First-principles data

[HSE] Nb (Fddd), +1.5% biaxial strain in the (010) plane, other dimensions held: lowest zone-centre optic mode frequency (negative when imaginary) = 33.20 cm^-1
[r²SCAN] cubic K2YO6Cl (Fm-3m, #225): lowest zone-centre optic mode frequency (negative when imaginary) = 172.0 cm^-1, mean electronic dielectric constant ε∞ = 3.844, zero-frequency electronic refractive index (directional average) = 1.961, Δn (ne − no) = 0.000
[GGA-PBEsol] MgSc2Pd3 (P4/mmm), at 2.5 GPa: lowest zone-centre optic mode frequency (negative when imaginary) = 88.18 cm^-1
[r²SCAN] tetragonal Cu4Si (I4/m, #87), +1.5% uniaxial strain along [001]: lowest zone-centre optic mode frequency (negative when imaginary) = 131.3 cm^-1
[GGA-PBEsol] monoclinic MgCd2BeSe4 (Pm, #6): lowest zone-centre optic mode frequency (negative when imaginary) = 28.79 cm^-1
[PET-OMAD-S+D3(BJ) (machine-learned potential)] 3R-WS2 (R3m): lowest zone-centre optic mode frequency (negative when imaginary) = 289.8 cm^-1, average lattice thermal conductivity at room temperature = 124.2 W/mK, κph(300 K) perpendicular to the c axis = 183.2 W/mK, phonon thermal conductivity along the c-axis at room temperature = 6.329 W/mK, average κL at room temperature (isotopically pure) = 165.0 W/mK [experimental value: WS2 (P63/mmc): thermal conductivity 53 W/(m K) (bilayer), thermal conductivity 124 W/(m K) (in the basal plane, 295 K), thermal conductivity 2.9 W/(m K) (along c, 295 K, frequency-domain thermoreflectance)]
[Stillinger-Weber (force field)] HgZn3S3Te (R3m): lowest zone-centre optic mode frequency (negative when imaginary) = 40.89 cm^-1
[PET-OMat-S (machine-learned potential)] tetragonal HfNiAg (I4mm, #107): lowest zone-centre optic mode frequency (negative when imaginary) = 133.3 cm^-1